Mg3Mn3Se4Te2 (P3m1); r2SCAN+rVV10 (remark: not the ground state); V/N: 27.8 Å3/atom
MoVS2Se2 (P3m1); LDA; V/N: 17.7 Å3/atom
GaAl3N4 (R3m), +2% biaxial strain in the (0001) plane; LDA; calculated Eg: 3.02 eV [measured: Al0.75Ga0.25N (alloy, wurtzite, P63mc): band gap = 5.25 eV (film, 300 K, deep-UV photoluminescence)]
SbGa3Se4S2 (Cm); HSE06; calculated Eg: 1.64 eV
CHfNbZn (P-3m1); HSE06 (remark: without LO-TO splitting); ω_max(Γ): 661 1/cm
FeSi-type GeRu, -2% uniaxial strain along [001]; PET-OMat-S (machine-learned potential); minimum optical phonon frequency ω_min at the Γ point (imaginary modes negative): 100.4 1/cm
Al4CuIr2Ni (Cmmm); AM05; DOS near EF (about ±0.2 eV): 0.293 states/eV per atom
NbRhGe (F-43m), +1.5% uniaxial strain along [110], other dimensions held; PBEsol; calculated direct gap Eg,dir: 0.936 eV
Co4Ir2Ni3 (C2/m); r2SCAN; DOS near EF (about ±0.4 eV): 0.962 states/eV per atom; spin polarization around the Fermi energy: -57.76 %; highest phonon frequency at q = 0 for the cell used in the calculation: 265.2 1/cm; maximum site-projected spin moment: 1.994 μB; mixing enthalpy with respect to P-3m1 Ir2Ni and P-3m1 Co2Ni: 9.710 meV per atom
Ta2WSiC4 (P3m1), -1.6% biaxial strain in the (0001) plane; r2SCAN+SOC; DOS near EF (about ±0.2 eV): 0.453 states/eV per atom; strain energy Es: 7.468 meV per atom; average in-plane normal stress (+ tensile, − compressive): -5.940 GPa
Ni2W (Cmcm); PBEsol+SOC; DOS near EF (about ±0.2 eV): 0.476 states/eV per atom
At3Cs2K (P-3m1); PBEsol; static dielectric constant κ: 5.8
HgMgTe4Zn2 (R3m); LDA; formation energy from the elements: -0.43 eV/atom
Ba2Sc2O5 (P4/mmm); r2SCAN; cell length a: 4.143 angstrom; c-axis lattice parameter: 8.226 angstrom; theoretical density: 5.227 g/cm3; average distance from each atom to its closest neighbor: 2.219 angstrom
Ga2InSb3 (Imm2); PET-OMAD-S (machine-learned potential) (remark: without LO-TO splitting); ω_max(Γ): 209 1/cm
CsSe2V (C2/c); vdW-DF-cx; DOS near EF (about ±0.2 eV): 0.615 states/eV per atom; spin polarization around the Fermi energy: -58.30 %; maximum site-projected spin moment: 0.567 μB
Cd2SeTe2Zn (I-4m2); r2SCAN; minimum optical phonon frequency ω_min at the Γ point (imaginary modes negative): 40.57 1/cm
ZnHgSeTe (P3m1), +1.5% biaxial strain in the (001) plane; r2SCAN; calculated Eg: 0.00 eV
Co2FeGa (Fm-3m), +0.75% uniaxial strain along [111]; CHGNet 0.3.0 (machine-learned potential); minimum optical phonon frequency ω_min at the Γ point (imaginary modes negative): 132.8 1/cm
Rb2FCl (R-3m); PBEsol; formation energy from the elements: -2.30 eV/atom
Mg3S2Se (Immm); OFR2; V/N: 18.1 Å3/atom
ZrCuZn2 (F-43m); LDA; DOS near EF (about ±0.2 eV): 0.332 states/eV per atom; average electron speed at the Fermi level: 6.733 10⁵ m/s
Ni4PdW (F-43m); SevenNet-0 (machine-learned potential); incompressibility: 215 GPa
La2TaNb3Au4 (C222), on the lattice of La2TaNb3Ir4; r2SCAN (remark: without LO-TO splitting); ω_max(Γ): 245 1/cm
In2AlP3 (P-3m1), -3% biaxial strain in the (0001) plane; HSE06; DOS near EF (about ±0.2 eV): 0.356 states/eV per atom
PdPtH6 (R-3); r2SCAN+rVV10+SOC; V/N: 8.2 Å3/atom
Cl2FRb (P4/mmm), +0.5% uniaxial strain along [100]; BEEF-vdW; V/N: 29.3 Å3/atom
Ir2GeSb (Pmc21); PET-OMAD-S (machine-learned potential); V/N: 17.1 Å3/atom
delafossite CuLaO2; WC (remark: without LO-TO splitting); ω_max(Γ): 643 1/cm [measured: highest zone-centre phonon = 652 cm⁻¹ (3-layer polytype, powder, Raman)]
Ag3CaSi2 (Cmmm), on the lattice of CaAg3Ga2; r2SCAN; calculated Eg: 0.00 eV
GaLiS4Sn (I-4); PET-OMAD-S (machine-learned potential); elastic modulus C44: 25.21 GPa; Voigt-Reuss-Hill Poisson ratio ν_VRH: 0.258; longitudinal sound speed in the polycrystalline material: 3.617 km/s; polycrystalline transverse sound velocity: 2.066 km/s; Debye temperature ΘD from the average sound velocity: 241.5 K
TaNb2S2Se4 (P3m1); HISS+SOC; calculated Eg: 0.00 eV